Simulation summary

According to DFT-r2SCAN, ordered Mg0.25Zn0.75O [I-42m, #121] has a calculated smallest valence-to-conduction band gap at the same k-point of 1.843 eV. In the lab, Mg0.25Zn0.75O (alloy, P63mc) shows a band gap of 3.83 eV (film, optical absorption). According to GW (G0W0@PBE), ordered Mg0.5Cd0.5Cl2 [P2/m, #10] has a calculated smallest valence-to-conduction band gap at the same k-point of 6.132 eV. According to DFT-HSE06, a freestanding sheet of ZrSnSe4 (zirconium tin selenide) (biaxial in-plane strain ε = +1.5%) (remark: doubtful: the gap is so narrow that the bands may be crossed or inverted) has a calculated smallest valence-to-conduction band gap at the same k-point of 0.845 eV. At the GW (G0W0@PBE) level, aluminum orthotantalate [I-4m2, #119] (-3% (001) biaxial strain, out-of-plane dimension fixed) shows a calculated smallest valence-to-conduction band gap at the same k-point of 4.121 eV. According to GW (G0W0@PBEsol), SrZrO2Se [P4/mmm, #123] has a calculated smallest valence-to-conduction band gap at the same k-point of 3.412 eV. At the DFT-PBEsol level, In2GaP2As [P3m1] (remark: doubtful: the gap is so narrow that the bands may be crossed or inverted) shows a calculated smallest valence-to-conduction band gap at the same k-point of 0.052 eV. According to rSCAN, ordered Ga0.75Al0.25P [Amm2, #38] has a calculated smallest valence-to-conduction band gap at the same k-point of 1.957 eV. At the DFT (LDA) level, zirconium orthogermanate [Cmmm, #65] shows a calculated smallest valence-to-conduction band gap at the same k-point of 1.287 eV. According to DFT-PBEsol, a sheet of InGaSe2 (+3.2% uniaxial strain along a shortest lattice vector) has a calculated smallest valence-to-conduction band gap at the same k-point of 1.246 eV. According to GW (G0W0@PBE), Ge5Si [P3m1] (at 0.5 GPa) (remark: doubtful: the step to a band edge, which was taken from another method's bands, may not hold here) has a calculated smallest valence-to-conduction band gap at the same k-point of 1.016 eV. According to DFT-PBE, ordered W0.5Mo0.5Te2 [Pmmn, #59] has a calculated smallest valence-to-conduction band gap at the same k-point of 0.845 eV. According to PW91, MoSeTe [P-6m2, #187] (ε_biax = +3.6% in the (0001) plane) (remark: doubtful: the gap is so narrow that the bands may be crossed or inverted) has a calculated smallest valence-to-conduction band gap at the same k-point of 0.280 eV.